DFT results

| crystal | space group | case | functional | remark | result | expt. |
|---|---|---|---|---|---|---|
| Y2HfGa2 | P4/mbm | (100) surface, 10.9 Å film | HSE12s | - | calculated E_g 0.00 eV | - |
| AgZn2AlSe4 | I-42m | (100) surface, 11.5 Å film | HISS | - | calculated E_g 2.33 eV | - |
| YRuSn3 | I4mm | (100) surface, 7.0 Å film | HSE06 | doubtful: the cell's symmetry or starting geometry may have kept it from a lower structure | near-Fermi-level density of states (DOS, window half-width ≈ 0.2 eV) 0.481 states/eV per atom | - |
| vacancy-ordered double perovskite cesium tellurium bromide | Fm-3m | - | HSE06 | - | lattice constant a 11.21 Å; D_calc 4.117 g/cm^3; mean NN distance 2.984 Å; minimum interatomic distance 2.704 Å | a = 10.916 Å (single crystal, 293 K, single-crystal X-ray diffraction) |
| ordered Si0.5Ge0.3125Sn0.1875 | P3m1 | V_Ge^× defect (site 5 of 5), 64-atom cell, from the pure elements | r²SCAN | doubtful | energy of formation 2.46 eV | - |
| Ti3GaO | Cmcm | (110) surface, 11.8 Å film | PBEsol | - | WF 3.58 eV | - |
| ordered HfSiTe0.75S0.25 | I4mm | - | PBEsol | - | D_calc 8.607 g/cm^3; mean NN distance 2.694 Å; lattice constant a 5.075 Å; lattice parameter c 18.60 Å; average bond length from S to its 5 closest atoms 2.850 Å; average bond length from Te to its 5 closest atoms 2.998 Å | - |
| Co3Ni2Al5 | P4/mmm | (110) surface, 8.0 Å film | PET-OMat-S (machine-learned potential) | - | surface energy γ 1.88 J m⁻² | - |
| ordered KNaS0.5Se0.5 | P4mm | H_i^× defect, 24-atom cell | r²SCAN+D4 | - | total spin moment per cell 1 μ_B; maximum site-projected spin moment 0.383 μ_B | - |
| thallium hexafluoroarsenate | R-3 | - | r²SCAN | - | calculated E_g 5.18 eV | - |
| Ti3RhPt2 | - | (110) surface slab, about 8 Å thick ({110} on the underlying tetragonal axes), with Ni for the outermost Pt | r²SCAN | - | WF 4.09 eV | - |
| CaScTiPt2 | I-4m2 | - | r²SCAN | - | formation energy -0.97 eV per atom | - |